First-principles data

According to PET-OMat-S (machine-learned potential), Ni3AgCu2In2 (space group No. 25) has a lowest zone-centre optic mode frequency (negative when imaginary) of 88.03 cm-1.

At the optB88-vdW level, Pt3S2Se4 (space group No. 12) (C2/m order with 50% unlike pairs) (remark: doubtful: it includes the strain energy of another functional's geometry) shows a ΔHf of -0.39 eV/atom.

At the WC level, TiPt3Si4 (space group Pm) (-2.25% biaxial strain in the (001) plane) (remark: doubtful: the average over energy may be far from the value at the Fermi level itself, and can even change the other way) shows an electronic density of states near the Fermi level (within about 0.2 eV) of 0.562 states/eV per atom.

According to PET-OMat-S (machine-learned potential), tetragonal WO3 (space group No. 129) (remark: doubtful) has an elastic modulus C44 of 68.43 GPa, a Poisson's ratio (Voigt–Reuss–Hill average) of 0.258, a longitudinal sound velocity vl (polycrystalline) of 7.535 km/s, a speed of sound (shear waves, polycrystal) of 4.306 km/s and a Debye temperature from elastic constants of 586.2 K. When WO3 (phase not stated) is measured, the Debye temperature is 380 K (1 to 55 K, calorimetric, heat capacity).

According to DFT-PBEsol, ScCu2 (space group No. 139) (at 10 GPa) has a lowest zone-centre optic mode frequency (negative when imaginary) of 191.6 cm-1.

According to DFT-PBE, BaSrRu2O6 (space group No. 38) (-1.5% biaxial strain in the (100) plane) has a V/N of 12.7 Å³ per atom.

At the DFT-PBE level, ZB GaAs shows a ΔHf of -0.35 eV/atom. In the lab, GaAs (F-43m) shows a formation enthalpy of -71 kJ/mol (298 K).

At the r2SCAN+D3(BJ) level, Zr2Se3Te (space group No. 8) (-1% biaxial strain in the (100) plane) shows a strain energy Es of 2.213 meV per atom and a direction-averaged in-plane stress σip (positive for tension) of -1.242 GPa.

At the DFT (LDA) level, zinc-blende AlSb shows a Poisson's ratio (Voigt–Reuss–Hill average) of 0.260, an empirically predicted hardness HV of 4.867 GPa, a longitudinal sound velocity vl (polycrystalline) of 4.781 km/s, a speed of sound (shear waves, polycrystal) of 2.721 km/s and a Debye temperature from elastic constants of 295.3 K. In experiments on it, the Poisson's ratio is 0.33 (zincblende), the Knoop hardness is 4 GPa, the longitudinal speed of sound is 4.85 km/s (298 K), the transverse speed of sound is 2.84 km/s and the Debye temperature is 292 K.

According to DFT-PBEsol, YScInN3 (space group No. 156) has a ΔHf of -1.24 eV/atom.

According to MACE-MPA-0 (machine-learned potential), PdTiGe2 (space group No. 25) (remark: doubtful: it relaxed to a cell whose proportions differ from the given one's by over 8%) has a Hill-averaged shear modulus GH of 24.91 GPa, a Hill-averaged Young's modulus of 69.53 GPa, a Poisson's ratio (Voigt–Reuss–Hill average) of 0.396, a longitudinal sound velocity vl (polycrystalline) of 4.344 km/s, a speed of sound (shear waves, polycrystal) of 1.806 km/s and a Debye temperature from elastic constants of 240.0 K.

According to PBE+D3(BJ), SnGeSiN4 (space group No. 6) (+0.5% uniaxial strain along [100]) (remark: doubtful) has a harmonic mean of the directional hole effective masses of 3.020 m_e.

At the DFT-PBEsol level, Li2AuGe (space group No. 216) (+1.6% uniaxial strain along [001], other dimensions held) shows a nearest-neighbor distance averaged over all atoms of 2.675 Å, a shortest Au–neighbor distance in the first coordination shell of 2.675 Å and a largest Au–ligand distance in the first coordination shell of 2.675 Å.

At the DFT-PBE level, a sheet of ZrTe2 shows an electron work function of 4.86 eV.

According to r2SCAN+rVV10, Sb2S3 (space group No. 12) has a calculated bandgap energy of 1.32 eV. In the lab, Sb2S3 (orthorhombic stibnite, Pnma) shows a band gap of 1.7 eV (single crystal, optical absorption).

According to DFT (r2SCAN), CsPtNiF6 (space group No. 74) has a maximum local spin moment of 1.760 Bohr magnetons.

According to DFT-PBEsol, Hf3VN4 (space group No. 221) (on the lattice of Hf3TiN4) (remark: doubtful: the run may have ended in a false, metastable or unconverged electronic or spin state) has an electronic density of states near the Fermi level (within about 0.2 eV) of 0.593 states/eV per atom and a maximum local spin moment of 0.000 Bohr magnetons.

At the DFT-PBE level, Sc6InAlN8 (space group No. 47) (-1.5% uniaxial strain along [100]) shows a CBM effective mass of 0.25 m_e.

At the DFT-PBEsol level, Pt3NiGeSi3 (space group No. 6) (+1.5% shear strain between [001] and [010]) shows an electronic density of states near the Fermi level (within about 0.2 eV) of 0.281 states/eV per atom, a strain energy Es of 0.848 meV per atom and a shear stress component of 1.238 GPa.

According to r2SCAN+rVV10, CaCu5-type GdCo5 (remark: not the ground state) has an electronic density of states near the Fermi level (within about 0.2 eV) of 1.189 states/eV per atom and a spin polarisation of the electronic states near the Fermi level of -77.46 %.

At the PET-MAD-S 1.6 (machine-learned potential) level, zinc-blende PbSe (remark: doubtful: the cell is unstable against strain in DFT) shows an elastic modulus C11 of 32.98 GPa, an elastic modulus C12 of 29.79 GPa and an elastic modulus C44 of -3.45 GPa.

At the SCAN level, InAl (space group R-3m) (at 8 GPa) shows an electronic density of states near the Fermi level (within about 0.2 eV) of 0.383 states/eV per atom and a mean magnitude of the group velocity on the Fermi surface of 15.07 10⁵ m/s.

At the DFT-PBE level, a sheet of InS (+0.75% uniaxial strain in its plane, at right angles to a shortest lattice vector) shows an IP of 6.32 eV.

According to r2SCAN+D3(BJ), W2TaReS8 (space group No. 187) has an electronic density of states near the Fermi level (within about 0.4 eV) of 0.320 states/eV per atom, a spin polarisation of the electronic states near the Fermi level of 23.64 % and a maximum local spin moment of 0.489 Bohr magnetons.

At the DFT-PBE level, FeCo7 (space group No. 123) (-1% uniaxial strain along [100]) shows an electronic density of states near the Fermi level (within about 0.2 eV) of 1.073 states/eV per atom, a spin polarisation of the electronic states near the Fermi level of -64.69 % and a maximum local spin moment of 2.569 Bohr magnetons.

According to DFT (r2SCAN), Ni2P (space group No. 189) (-3.6% uniaxial strain along [0001], other dimensions held) has an electronic density of states near the Fermi level (within about 0.2 eV) of 0.522 states/eV per atom and a uniaxial stress σ (positive in tension) of -10.22 GPa.

According to DFT-PBE, a sheet of BN (-1.2% uniaxial strain along a shortest lattice vector) has a lowest zone-centre optic mode frequency (negative when imaginary) of 802.1 cm-1.

At the DFT-PBEsol level, Zn2SbBr (space group No. 166) shows an electronic density of states near the Fermi level (within about 0.2 eV) of 0.270 states/eV per atom and a mean magnitude of the group velocity on the Fermi surface of 7.789 10⁵ m/s.

At the DFT (r2SCAN) level, Pb4MgSe3Te2 (space group No. 160) shows a harmonic mean of the directional hole effective masses of 0.181 m_e.

At the DFT (LDA) level, YAl5N6 (space group No. 156) shows a harmonic mean of the directional hole effective masses of 0.919 m_e.

According to DFT (r2SCAN), Hf5GaSn3 (space group P63/mcm) (-1.5% uniaxial strain along [1-100]) has an electronic density of states near the Fermi level (within about 0.4 eV) of 0.508 states/eV per atom.

At the PBE+D3(BJ) level, InTe (space group No. 225) (-3% uniaxial strain along [001]) shows a V/N of 29.4 Å³ per atom. In experiments on unstrained InTe (Fm-3m), the volume is 29.22 Å³/atom (diffraction).